Simulation summary

Ta4AlSi (space group I422, tetragonal) | r2SCAN-L | volume: 17 Å³ per atom
rock salt lead sulphide, biaxial ε∥ = -1%, (111) plane | r2SCAN0 | calculated smallest direct gap: 1.584 eV | energy relative to the unstrained cell: 1.613 meV/atom | mean in-plane stress, positive in tension: -0.893 GPa; vs measured: unstrained PbS (rocksalt, Fm-3m): smallest direct gap 0.41 eV (300 K, direct)
Zr2GaSb3 (space group P-4m2, tetragonal), sheared by +1.2% between the [100] and [001] axes | PBEsol (remark: without LO-TO splitting) | highest zone-center phonon: 206 cm⁻¹
VWSe3Te (space group P3m1) | r2SCAN+D3(BJ) | lowest optical phonon at the zone centre (negative if imaginary): 22.54 cm⁻¹
CaYNO (space group P4/mmm, tetragonal) | BLYP | formation energy: -2.7 eV per atom
InGaAsBi (space group P3m1) | PBEsol | elastic constant C44: 18.19 GPa | Poisson's ratio (Hill average): 0.298 | longitudinal speed of sound in a polycrystal: 3.454 km/s | transverse speed of sound in a polycrystal: 1.854 km/s | elastic Debye temperature: 198.8 K
Mg2HgZn2Te5 (space group R3m), at 0.5 GPa | HSE06 | calculated smallest direct gap: 1.469 eV
BaMgO2 (space group P4/nmm, tetragonal) | PET-OMat-S (machine-learned potential) (remark: doubtful: the cell is unstable against strain in DFT) | elastic constant C11: 91.92 GPa | elastic constant C12: 161.3 GPa | elastic constant C13: 41.21 GPa | elastic constant C33: 155.9 GPa | elastic constant C44: 38.71 GPa
IrIn6 (space group P4/mmm, tetragonal) | r2SCAN | lowest optical phonon at the zone centre (negative if imaginary): 13.06 cm⁻¹
CdI2-type titanium(IV) telluride, uniaxial strain ∥ [1-100]: +0.5% | GW (G₀W₀@PBEsol) | calculated band gap: 0.0 eV; vs measured: unstrained TiTe2 (P-3m1): band gap 0 eV (metallic, no gap)
SrInSn (space group P63mc, hexagonal) | r2SCAN (remark: without LO-TO splitting) | highest zone-center phonon: 140 cm⁻¹
CaRu2S6 (space group P-31m, trigonal) | MACE-MPA-0 (machine-learned potential) | shear modulus (Hill average): 27.93 GPa | Young's modulus (Hill average): 74.23 GPa | elastic constant C11: 120.5 GPa | elastic constant C12: 81.80 GPa | elastic constant C13: 43.12 GPa | elastic constant C33: 93.36 GPa
Hf4Mo (space group I4/m, tetragonal) | r2SCAN | density of states within about 0.2 eV of the Fermi level: 1.129 states/eV per atom | shear modulus (Hill average): 36.71 GPa | Young's modulus (Hill average): 99.33 GPa | elastic constant C11: 139.7 GPa | elastic constant C12: 107.4 GPa | elastic constant C13: 75.76 GPa
PdNi2Ga (space group P4/mmm, tetragonal) | PBEsol+DMFT | largest lasting moment of a d shell in the paramagnet: 0.266 μB | largest instantaneous moment of a d shell: 1.020 μB | mass enhancement of the quasiparticles: 1.978
TiMoSSe3 (space group P3m1, trigonal) | HSE06+D3(BJ) | calculated band gap: 0.0 eV
MgBiSbF12 (space group P1, triclinic), biaxial ε∥ = +3%, (001) plane | rVV10 | lowest optical phonon at the zone centre (negative if imaginary): 66.44 cm⁻¹
Cd5S2Se2Te (space group R3m, rhombohedral) | PET-MAD-S 1.6 (machine-learned potential) | shear modulus (Hill average): 28.38 GPa | Young's modulus (Hill average): 74.56 GPa | elastic constant C11: 101.2 GPa | elastic constant C12: 48.56 GPa | elastic constant C13: 48.65 GPa | elastic constant C33: 106.1 GPa
PdAgAl2 (space group P4/mmm, tetragonal) | HSE06 | calculated band gap: 0.0 eV
Y2Cu2Sn2Se5S (space group P1) | BEEF-vdW | volume: 25 Å³ per atom
Nb2MoZn (space group P4/mmm, tetragonal) | HSEsol | calculated band gap: 0.0 eV
Cs5AgBr4 (space group I4/mmm, tetragonal) | GW (G₀W₀@r2SCAN) | calculated band gap: 3.6 eV
W5Mo (space group P4/mmm, tetragonal), with the lattice vectors of Nb5Mo | r2SCAN | phonon-limited resistivity at 300 K: 9 μΩ cm
Mg2ZnS3 (space group P-3m1) | r2SCAN | formation energy: -1.3 eV per atom
In4HgSeTe2 (space group P2/m, monoclinic) | HSEsol | calculated band gap: 0.0 eV